DFT results

When ScYN2 (space group #10) is calculated with PET-OMAD-S (machine-learned potential), the lowest q = 0 optical phonon frequency ν_opt (minus sign if imaginary) is 121.9 cm^-1.
We ran SevenNet-l3i5 (machine-learned potential) on Sn5S4Se (space group C2/m) (remark: without LO-TO splitting) and found that its highest Γ-point phonon frequency is 193 cm^-1.
We ran MEAM (force field) on Mn2CoNi (space group #10) ((001) in-plane biaxial strain of +2.4%) and found that its average volume per atom is 11.9 Å3/atom.
When full-Heusler MnFe2Si is calculated with DFT-LDA, the average volume per atom is 10.2 Å3/atom. In experiments on MnFe2Si (Fm-3m), the volume is 10.92 Å³/atom (diffraction).
We ran GGA-PBEsol on wurtzite magnesium telluride ((0001) in-plane biaxial strain of +1.2%) and found that its strain along the (0001) plane normal is -1.130 %.
When ScAlO3 perovskite (space group Pnma) (+3% uniaxial strain along [001]) is calculated with GLLB-SC, the calculated band gap is 7.66 eV.
When a 2D slab of carbon (under an in-plane biaxial strain of -0.8%) is calculated with SCC-DFTB+LJ (tight binding), the lowest q = 0 optical phonon frequency ν_opt (minus sign if imaginary) is 775.3 cm^-1.
We ran r²SCAN on AgNiZr2F11 (space group #12) and found that its largest atomic spin magnetic moment is 1.800 μ_B.
We ran rigid-ion Morse (force field) on Al2O3 (space group R-3) (-3% biaxial strain in the (0001) plane) and found that its strain energy is 32.71 meV/atom and its half-trace of the in-plane stress tensor (compression negative) is -21.22 GPa.
We ran PW91 on RbCuAlN2 (space group #115) and found that its calculated band gap is 0.00 eV.
We ran revPBE on manganese disilicide (space group #140) and found that its N(E) within ~0.2 eV of EF is 0.616 states/eV per atom.
When ordered InSe0.5S0.5 (space group #187) is calculated with HSE, the calculated minimum direct band gap is 1.268 eV.
We ran MACE-MPA-0 (machine-learned potential) on Ga6PN5 (space group #157) (+1.5% biaxial (0001) strain at constant perpendicular cell length) and found that its strain energy is 4.957 meV/atom and its half-trace of the in-plane stress tensor (compression negative) is 3.897 GPa.
When Hg4SSe2Te (space group P3m1) is calculated with GGA-PBEsol, the average volume per atom is 29.3 Å3/atom.
When TiTa2Co9 (space group #123) (at a pressure of 7.5 GPa) is calculated with WC, the N(E) within ~0.4 eV of EF is 1.066 states/eV per atom.
We ran GGA-PBEsol on ordered SnS0.75Te0.25 (space group #166) and found that its heat of formation is -0.41 eV/atom.
We ran rSCAN on ordered Sn0.25Ge0.5Si0.25O2 (space group #6) and found that its harmonic average of the effective mass of holes over crystal directions is 1.383 m₀.
We ran rVV10 on silicon phosphide (space group #12) (lattice fixed to that of GeP) and found that its arithmetic mean of the Voigt and Reuss shear moduli is 26.05 GPa and its VRH Young's modulus is 60.02 GPa.
We ran PW91 on ScIn2N3 (space group #156) (remark: doubtful) and found that its harmonic average of the effective mass of holes over crystal directions is 0.727 m₀.
We ran PET-OMAD-S (machine-learned potential) on rocksalt zirconium nitride ((001) in-plane biaxial strain of +0.8%) and found that its average volume per atom is 11.9 Å3/atom. In experiments on unstrained ZrN (Fm-3m), the volume is 11.99 Å³/atom (diffraction).
We ran r2SCAN+D3(BJ) on tantalum pentoxide (space group #59) ((100) in-plane biaxial strain of -1.5%) and found that its calculated band gap is 2.61 eV. Experimentally, unstrained Ta2O5 (phase not stated) has a band gap of 3.9 eV.
We ran DFT-LDA on HfTaNb2N4 (space group Pmm2) (-1.5% biaxial strain in the (001) plane, other dimensions held) and found that its N(E) within ~0.2 eV of EF is 0.314 states/eV per atom and its half-trace of the in-plane stress tensor (compression negative) is -13.37 GPa.
When WO3 (space group Pm-3m) is calculated with GGA-PBEsol, the lowest q = 0 optical phonon frequency ν_opt (minus sign if imaginary) is -257.0 cm^-1.
When MgFeO2 (space group #166) is calculated with GGA-PBE, the magnetic moment per atom is 1.00 μB per atom.
When alpha-lithium aluminate is calculated with DFT-LDA, the conduction-band effective mass is 0.54 m₀.
We ran HSE on Hf3S4Se2 (space group #164) ((0001) in-plane biaxial strain of -1%) (remark: doubtful: the step to a band edge, which was taken from another method's bands, may not hold here) and found that its calculated minimum direct band gap is 1.681 eV.
When IrCo2Pt (space group #119) ((100) in-plane biaxial strain of +0.5%) is calculated with GGA-PBEsol, the lattice parameter c is 7.486 Å, the D_calc is 16.68 g/cm^3, the average nearest-neighbor distance is 2.592 Å, the minimum first-shell distance around Pt is 2.592 Å, the largest Pt–ligand distance in the first coordination shell is 2.624 Å and the strain along the (100) plane normal is -0.547 %.
We ran HSE on ZrMoN2 (space group #123) (lattice fixed to that of ZrHfN2) and found that its calculated band gap is 0.00 eV.
We ran revPBE on sodium bromide (space group #194) (P-62m starting geometry) and found that its average volume per atom is 30.2 Å3/atom. When NaBr (Fm-3m) is measured, the volume is 26.65 Å³/atom (305 K, diffraction).
We ran MACE-MPA-0+D3(BJ) (machine-learned potential) on Y2GeSiO7 (space group #8) and found that its arithmetic mean of the Voigt and Reuss shear moduli is 49.53 GPa and its VRH Young's modulus is 131.6 GPa.
We ran PBE+D4 on wurtzite aluminum antimonide and found that its calculated minimum direct band gap is 1.032 eV. In the lab, AlSb (zincblende, F-43m) shows a smallest direct gap of 2.4 eV.
We ran DFT-LDA on Ga3P2As (space group Imm2) and found that its bulk modulus K is 84 GPa.